DFT results

With hybrid DFT (HSE06), we obtain for Pb3CdTe4 (Pmmm) (+1% biaxial strain in the (001) plane) (remark: doubtful: the gap is so narrow that the bands may be crossed or inverted) a theoretical bandgap of 0.13 eV.
Calculations on SnZnCu$_2$SeTe$_3$ (Cm) with HSEsol (remark: doubtful) yield a theoretical bandgap of 0.57 eV.
With hybrid DFT (HSE06), we obtain for Bi$_2$CuBa$_2$Li (P$\bar{6}$m2) a theoretical bandgap of 0.46 eV.
Calculations on cinnabar (HgS) (P3$_2$21) with hybrid DFT (HSE06) yield a theoretical bandgap of 1.95 eV. As measured, HgS (P3221) has a band gap of 2.03 eV (α (cinnabar), 298 K, direct).
With TM, we obtain for ZrTe$_2$S$_6$ (C2/m) a theoretical bandgap of 1.00 eV.
With WC, we obtain for YAg3Ge (P4mm) a theoretical bandgap of 0.00 eV.
Calculations on Sn$_2$CuCo (I$\bar{4}$m2) with DFT (LDA) yield a theoretical bandgap of 0.00 eV.
With evGW0@r2SCAN, we obtain for fluorite-type SrCl$_2$ (-2.4% uniaxial strain along [110], other dimensions held) a theoretical bandgap of 8.25 eV. As measured, unstrained SrCl2 (Fm-3m) has a band gap of 7.5 eV (Cl K and L2).
With HSE03, we obtain for Al4SbAs3 (P21) a theoretical bandgap of 0.52 eV.
With PBEsol+D3, we obtain for Al$_2$GaPAs$_2$ (P3m1) (+2.4% biaxial strain in the (0001) plane, other dimensions held) a theoretical bandgap of 1.10 eV.
With WC, we obtain for Ga$_2$CuAuO$_4$ (P$\bar{6}$m2) a theoretical bandgap of 0.25 eV.
With HISS+SOC, we obtain for WO$_2$F$_2$ (Pmc2$_1$) a theoretical bandgap of 4.38 eV.
With DFT-PBEsol, we obtain for CoZn$_3$N (P4/mmm) a theoretical bandgap of 0.00 eV.
With hybrid DFT (HSE06), we obtain for InMg$_2$NaSeS$_3$ (Cm) a theoretical bandgap of 3.42 eV.
With hybrid DFT (HSE06), we obtain for NbTiC (R$\bar{3}$m) a theoretical bandgap of 0.00 eV.
With DFT-PBEsol, we obtain for InPdRuAl (F$\bar{4}$3m) a theoretical bandgap of 0.00 eV.
Calculations on BiFrBr$_6$ (R$\bar{3}$) (+2.25% biaxial strain in the (11-20) plane) with r2SCAN+rVV10 yield a theoretical bandgap of 0.29 eV.
With WC, we obtain for Au2ZnSnS3Se (P1) a theoretical bandgap of 1.16 eV.
Calculations on Pb4Ge3Sn (R3m) with HSE12 yield a theoretical bandgap of 0.00 eV.
With hybrid DFT (HSE06), we obtain for MoWC$_2$ (P$\bar{6}$) a theoretical bandgap of 0.00 eV. Experimentally, MoWC2 (hexagonal, P-6m2) has a band gap of 0 eV (a metal, no gap).
Calculations on CdNa$_2$SbH (P4/mmm) with hybrid DFT (HSE06) yield a theoretical bandgap of 0.00 eV.
Calculations on B$_2$NP (P$\bar{4}$m2) (+2.4% biaxial strain in the (001) plane) with HSE06@PBE yield a theoretical bandgap of 1.31 eV.
With BLYP, we obtain for RhY (P2$_1$/m) a theoretical bandgap of 0.00 eV.
With hybrid DFT (HSE06), we obtain for Al$_2$CuRu (Cm) (on the lattice of NiCuAl2) a theoretical bandgap of 0.00 eV.